tetragonal ScHfAs in #129, on the lattice of ScHfSb | PET-OMAD-S (machine-learned potential) | compression modulus 57 GPa
Ta6TiRu in I4/mmm | PET-MAD-S 1.6 (machine-learned potential) (remark: without LO-TO splitting) | highest Γ-point phonon frequency 215 cm^-1
monoclinic Mg₂P₂O₇ (magnesium diphosphate) in #14 | DFT-r2SCAN | ρ 3.208 g/cc | mean distance to the closest neighbouring atom 1.617 angstrom | a-axis length 4.503 angstrom | b-axis length 9.915 angstrom | cell length c 5.207 angstrom | β (conventional cell) 97.74 deg [observed: Mg2P2O7 (monoclinic, P21/c): density = 3.058 g/cm³]
monoclinic AgNCO in #8 | SevenNet-l3i5 (machine-learned potential) (remark: doubtful: it includes the strain energy of another functional's geometry) | total energy with respect to the P21/m-ordered phase 41.35 meV atom⁻¹
Li3RhO4 in I4/mmm | DFT-PBEsol | density of states N(E) averaged over approximately EF ± 0.2 eV 0.560 states/eV per atom | DOS spin polarization near EF 77.32 % | largest local spin magnetic moment μ_spin 0.750 Bohr magnetons
cubic CsCoO₂ in #227 | r2SCAN+rVV10 | magnetization M 1.00 μB per atom
orthorhombic CdSiO₃ (cadmium metasilicate) in #62 | DFT-PBEsol | cell volume per atom 9.2 Å3/atom [observed: CdSiO3 (P21/c): volume = 12.62 Å³/atom (293 K, diffraction)]
tetragonal CrHfF₆ in #139, no spin | PBEsol+U (remark: doubtful: it includes the strain energy of another functional's geometry) | energy referenced to the state obtained from a ferromagnetic (FM) initial guess 4413 meV per Cr atom
tetragonal PtPd₂Au in #123, +3% biaxial strain in the (001) plane, other dimensions held | EAM (force field) | strain energy 33.29 meV atom⁻¹ | average in-plane stress (σxx + σyy)/2 (tensile > 0) 10.40 GPa
tetragonal Nb₃Mn₂Ag in #123 | PET-OMat-S (machine-learned potential) | elastic stiffness coefficient c44 56.23 GPa | VRH Poisson's ratio 0.348 | speed of sound (longitudinal, polycrystalline) 5.216 km/s | transverse elastic wave velocity in the polycrystal 2.517 km/s | Debye temperature derived from elastic moduli 335.9 K
tetragonal FeCo₂Pd in #123 | MACE-MPA-0 (machine-learned potential) (remark: without LO-TO splitting) | highest Γ-point phonon frequency 213 cm^-1
tetragonal Ca₃HfTiO₇ in #107 | PBEsol+U | reciprocal of the direction-averaged inverse hole effective mass 1.317 mₑ